Calculated properties

PBE run on LaYAl2O6 (space group R32) finished: computed smallest direct gap = 4.617 eV
B3PW91 run on 1T-HfSe2 (space group P-3m1), +1.6% biaxial strain in the (0001) plane finished: computed smallest direct gap = 2.503 eV; vs lab value: unstrained HfSe2 (1T, P-3m1): smallest direct gap = 2.02 eV (reflectivity)
HSE06@PBE run on CdZnSnO4 (space group Pmc21), at 4 GPa finished: computed smallest direct gap = 2.281 eV
HSE06 run on Y2CdP2Br2 (space group R3m), +1.5% biaxial strain in the (0001) plane finished: computed smallest direct gap = 1.284 eV
HSE06@PBE run on Sb3GaSe4Te2, atomically thin sheet, +1% biaxial strain in its plane finished: computed smallest direct gap = 0.858 eV
vdW-DF run on ScGe2SbSe5 (space group P3m1) finished: computed smallest direct gap = 0.808 eV
PBE run on ScInMg2Al2O8 (space group Pm), at 3 GPa finished: computed smallest direct gap = 3.307 eV
HSE06@PBE run on InGaS3 (space group C2/m), +1% biaxial strain in the (001) plane, other dimensions held finished: computed smallest direct gap = 1.650 eV; vs lab value: unstrained InGaS3 (P61): band gap = 2.73 eV (imaging spectroscopic ellipsometry)
r2SCAN run on KMgLaMoO6 (space group F-43m) finished: computed smallest direct gap = 2.371 eV
GW (G₀W₀@PBE) run on O3-sodium cobalt oxide, -4.5% uniaxial strain along [0001] finished: computed smallest direct gap = 1.986 eV
HSE06@PBE run on wurtzite zinc(II) sulfide, started as wurtzite finished: computed smallest direct gap = 3.377 eV; vs lab value: band gap = 3.91 eV (2H, 2 K, gap at Gamma)
LDA run on palmierite-type strontium orthovanadate finished: computed smallest direct gap = 3.741 eV; vs lab value: band gap = 3.75 eV (powder, UV-vis diffuse reflectance)
PBEsol run on ordered Ga0.5Al0.5N (space group R3m) finished: computed smallest direct gap = 2.911 eV
GW (G₀W₀@PBE) run on antiperovskite Na3OI, +2.4% biaxial strain in the (001) plane, other dimensions held finished: computed smallest direct gap = 2.966 eV
GLLB-SC run on delafossite CuRhO2, -1.5% biaxial strain in the (0001) plane finished: computed smallest direct gap = 1.950 eV
WC run on orthorhombic ruthenium ditelluride finished: computed smallest direct gap = 0.993 eV
PW91 run on ordered ZnS0.5Se0.5 (space group R3m) finished: computed smallest direct gap = 1.341 eV
GW (G₀W₀@PBE) run on boron antimonide (BSb) (space group F-43m) finished: computed smallest direct gap = 3.324 eV
PBE run on In2AlP3 (space group P3m1) finished: computed smallest direct gap = 1.098 eV
HSE06@PBE run on HfPtS4 (space group P2/m), -1.2% biaxial strain in the (100) plane finished: computed smallest direct gap = 1.769 eV
r2SCAN run on magnesia (MgO) (space group Pm-3n) finished: computed smallest direct gap = 3.371 eV; vs lab value: MgO (Fm-3m): band gap = 7.6 eV
PBE run on 18H-silicon carbide, +2% biaxial strain in the (11-20) plane finished: computed smallest direct gap = 2.996 eV; vs lab value: unstrained SiC (cubic, F-43m): smallest direct gap = 6.0 eV (300 K)
PBEsol run on rock-salt lead(II) telluride (space group Fm-3m) finished: computed smallest direct gap = 0.630 eV; vs lab value: smallest direct gap = 0.32 eV (rocksalt, 300 K)
PBE run on Cd4Hg2S3Se3 (space group P3m1) (remark: doubtful: the gap is so narrow that the bands may be crossed or inverted) finished: computed smallest direct gap = 0.050 eV